DFT results

## ordered In0.25Ga0.75P0.5As0.5 (R3m, #160), +1.12% shear strain between [0001] and [1-100]
HSE06 hybrid DFT results
remark: without LO-TO splitting
highest Γ-point phonon frequency: 368 cm-1

## Ca3As2P (P-62m)
SevenNet-0 (machine-learned potential) results
remark: without LO-TO splitting
highest Γ-point phonon frequency: 389 cm-1

## ThCd2S4 (Cmmm, #65)
SevenNet-l3i5 (machine-learned potential) results
remark: without LO-TO splitting
highest Γ-point phonon frequency: 278 cm-1

## Y6Al2O (Fm-3m)
SevenNet-l3i5 (machine-learned potential) results
remark: without LO-TO splitting
highest Γ-point phonon frequency: 303 cm-1

## lonsdaleite silicon
DFT-LDA results
remark: without LO-TO splitting
highest Γ-point phonon frequency: 507 cm-1
measured: highest zone-centre phonon 516 cm⁻¹ (4-layer polytype, powder, Raman at room temperature)

## La2Ir2Cu (Immm)
PET-OMat-S (machine-learned potential) results
remark: without LO-TO splitting
highest Γ-point phonon frequency: 201 cm-1

## TiNiCuAl (F-43m), +1% biaxial strain in the (001) plane, other dimensions held
HSE12s results
remark: without LO-TO splitting
highest Γ-point phonon frequency: 305 cm-1

## HgAg2GeSe4 (I-42m, #121)
PET-OMAD-S (machine-learned potential) results
remark: without LO-TO splitting
highest Γ-point phonon frequency: 256 cm-1

## InLiS (Cmcm, #63)
DFT (PBEsol) results
remark: without LO-TO splitting
highest Γ-point phonon frequency: 297 cm-1

## ordered Sc2Si0.5Ge0.5S (I-4m2, #119)
PET-OMat-S (machine-learned potential) results
remark: without LO-TO splitting
highest Γ-point phonon frequency: 331 cm-1

## GaYH6 (R-3m, #166)
DFT (PBEsol) results
remark: without LO-TO splitting
highest Γ-point phonon frequency: 1493 cm-1

## AlB2-type HfB2 (P6/mmm), +2.25% biaxial strain in the (10-10) plane
r2SCAN meta-GGA results
remark: without LO-TO splitting
highest Γ-point phonon frequency: 822 cm-1

## ordered Sn0.125Ge0.75Si0.125 (I-4, #82), +1% biaxial strain in the (001) plane
SevenNet-0 (machine-learned potential) results
remark: without LO-TO splitting
highest Γ-point phonon frequency: 296 cm-1

## half-Heusler IrTiAs, at 8 GPa
r2SCAN meta-GGA results
remark: without LO-TO splitting
highest Γ-point phonon frequency: 277 cm-1

## WTiBaO6 (P312, #149)
DFT (PBEsol) results
remark: without LO-TO splitting
highest Γ-point phonon frequency: 789 cm-1

## SnTi2Mg (P4/mmm, #123)
optB86b-vdW results
remark: without LO-TO splitting
highest Γ-point phonon frequency: 295 cm-1